{"formula": "Ba4CrCuF12", "sg": "C2/m", "xc": "r2SCAN meta-GGA", "remark": "doubtful", "CBM effective mass [mₑ]": 4.01}
{"formula": "(100) AuAsO4 surface", "sg": "I-4", "case": "9.0 Å thick", "xc": "PBEsol+D3(BJ)", "remark": "doubtful: it includes the strain energy of another functional's geometry", "surface energy [J/m²]": 0.5}
{"formula": "HgZnSSe", "sg": "Cm", "case": "Cl(S) center (next to 1 Hg and 3 Zn), 1-in-9 replacement", "xc": "DFT-LDA", "remark": "doubtful: it includes the strain energy of another functional's geometry", "substitution energy E_sub [eV]": 0.6}
{"formula": "(10-10) Nb2CuAl3 surface", "sg": "P6_3/mmc", "case": "8.8 Å thick", "xc": "HSE06 hybrid DFT", "work function Φ [eV]": 4.2}
{"formula": "SrZnGa", "sg": "Imm2", "xc": "r²SCAN+SOC", "D(E) averaged from about 0.2 eV below to about 0.2 eV above EF [states/eV per atom]": 0.405}
{"formula": "Cs2MgCl4", "sg": "I4/mmm", "case": "(001) surface, 8.4 Å film", "xc": "HSE06 hybrid DFT", "calculated minimum direct band gap [eV]": 5.923}
{"formula": "Cu6NbWTe8", "sg": "P-4m2", "case": "Nb(Te)^{0} center (next to 3 Cu and 1 Nb), 32-atom host supercell", "xc": "DFT (PBEsol)", "D(E) averaged from about 0.4 eV below to about 0.4 eV above EF [states/eV per atom]": 0.421}
{"formula": "Co2NiPtB4", "sg": "Cm", "xc": "r2SCAN meta-GGA", "θD from elastic constants [K]": 538.8}
{"formula": "Mg2Zn4S5Se", "sg": "Cm", "xc": "DD-RSH-CAM", "calculated largest spacing between adjacent energy levels near the Fermi level [eV]": 4.044, "calculated energy gap between occupied and unoccupied states [eV]": 4.044}
{"formula": "Cu3AsS4", "sg": "P-43m", "case": "neutral K interstitial, 32-atom cell", "xc": "HSE06 hybrid DFT", "D(E) averaged from about 0.4 eV below to about 0.4 eV above EF [states/eV per atom]": 0.226}
{"formula": "CsKZn2Sb2", "sg": "C2/m", "xc": "HSE06 hybrid DFT", "calculated VBM–CBM gap [eV]": 1.2}
{"formula": "CdHg2Se3", "sg": "Cc", "case": "(010) surface, 13.0 Å film", "xc": "r2SCAN meta-GGA", "surface energy [J/m²]": 0.3}
{"formula": "Si2Se", "case": "Se(Si)^{0} center (next to 2 Se and 2 Si) in a sheet, 24-atom host supercell", "xc": "optPBE-vdW", "remark": "doubtful", "IP [eV]": 4.9}
{"formula": "BaLaBi", "sg": "I4/mmm", "xc": "DFT (PBEsol)", "elastic tensor component C33 [GPa]": 56.14, "elastic tensor component C44 [GPa]": 12.22, "ν_VRH": 0.311, "isotropic aggregate VP [km s⁻¹]": 2.712, "vt (polycrystal) [km s⁻¹]": 1.421, "θD from elastic constants [K]": 140.6}
{"formula": "In3PAs2", "sg": "Imm2", "xc": "DFT (PBEsol)", "wavenumber of the lowest-lying optical phonon at the Brillouin zone centre (negative if imaginary) [cm^-1]": 53.50}
{"formula": "(010) AgInSTe surface", "sg": "Cc", "case": "8.6 Å thick", "xc": "MS1", "calculated minimum direct band gap [eV]": 1.418}
{"formula": "Mo3WRh8", "sg": "Cm", "xc": "r2SCAN meta-GGA", "formation energy [eV per atom]": -0.3}
{"formula": "Fe3CoSi4", "sg": "R3", "case": "C(i)^{0} center, relative to the pure elements, supercell of 32 atoms", "xc": "SevenNet-l3i5 (machine-learned potential)", "formation energy [eV]": 2.4}
{"formula": "CeNiAl3Si", "sg": "Cm", "xc": "DFT-LDA", "remark": "doubtful: it includes the strain energy of another functional's geometry", "formation energy [eV per atom]": -0.5}
{"formula": "LiBaP", "sg": "P-6m2", "case": "V(Li)^{0} center, relative to the pure elements, supercell of 54 atoms", "xc": "DFT-LDA", "remark": "doubtful: it includes the strain energy of another functional's geometry", "formation energy [eV]": 1.8}
{"formula": "CuBiO2", "sg": "P-1", "case": "Zn(Cu) center (site 2 of 2), 1-in-6 replacement", "xc": "HSE06 hybrid DFT", "calculated largest spacing between adjacent energy levels near the Fermi level [eV]": 1.809, "calculated energy gap between occupied and unoccupied states [eV]": 0.000}
{"formula": "Pt3NiCuAl7", "sg": "Amm2", "xc": "HSEsol", "D(E) averaged from about 0.4 eV below to about 0.4 eV above EF [states/eV per atom]": 0.279}
{"formula": "ZrGeO4", "sg": "I41/a", "xc": "DFT (PBEsol)", "average volume per atom [Å³ per atom]": 10, "experimental value": "volume = 10.41 Å³/atom (diffraction)"}
{"formula": "CaMgP2Se6", "case": "Mg(P)^{0} center in a sheet, 30-atom host supercell", "xc": "DFT-LDA", "remark": "doubtful: the moment doesn't fit the electron count, so bands are partly filled on this k-mesh", "total magnetization of the cell [μ_B]": 1.499, "highest spin magnetic moment among all atomic sites [μ_B]": 0.121}
{"formula": "Sr3Pd2As3", "sg": "P2_1/m", "case": "As(Pd)^{0} center, 32-atom host supercell", "xc": "OFR2", "D(E) averaged from about 0.4 eV below to about 0.4 eV above EF [states/eV per atom]": 0.325}
{"formula": "MgCu2Se2", "sg": "R-3m", "xc": "DFT (PBEsol)", "elastic tensor component C33 [GPa]": 175.9, "elastic tensor component C44 [GPa]": 25.04, "ν_VRH": 0.324, "isotropic aggregate VP [km s⁻¹]": 4.497, "vt (polycrystal) [km s⁻¹]": 2.297, "θD from elastic constants [K]": 294.3}
{"formula": "Zr4GaAl", "sg": "P4/mcc", "case": "Zr(Al)^{0} center, 24-atom host supercell", "xc": "r²SCAN+SOC", "D(E) averaged from about 0.4 eV below to about 0.4 eV above EF [states/eV per atom]": 0.906}
{"formula": "NbMoS3Se", "sg": "Pm", "case": "two-dimensional crystal, 2L", "xc": "HSE06+D3(BJ)", "D(E) averaged from about 0.2 eV below to about 0.2 eV above EF [states/eV per atom]": 0.337}
{"formula": "yttrium(III) iodide", "case": "Hf(Y) center in a sheet, 1-in-8 replacement", "xc": "HSEsol", "IP [eV]": 4.6}
{"formula": "Al2BiSbO8", "sg": "Cmmm", "xc": "DFT (PBEsol)", "wavenumber of the lowest-lying optical phonon at the Brillouin zone centre (negative if imaginary) [cm^-1]": 99.59}
{"formula": "(11-20) Ru5Rh surface", "sg": "P-6m2", "case": "5.4 Å thick", "xc": "HSE06 hybrid DFT", "work function Φ [eV]": 4.6}
{"formula": "(100) GaB2P3 surface", "sg": "Imm2", "case": "8.4 Å thick", "xc": "r2SCAN meta-GGA", "surface energy [J/m²]": 1.2}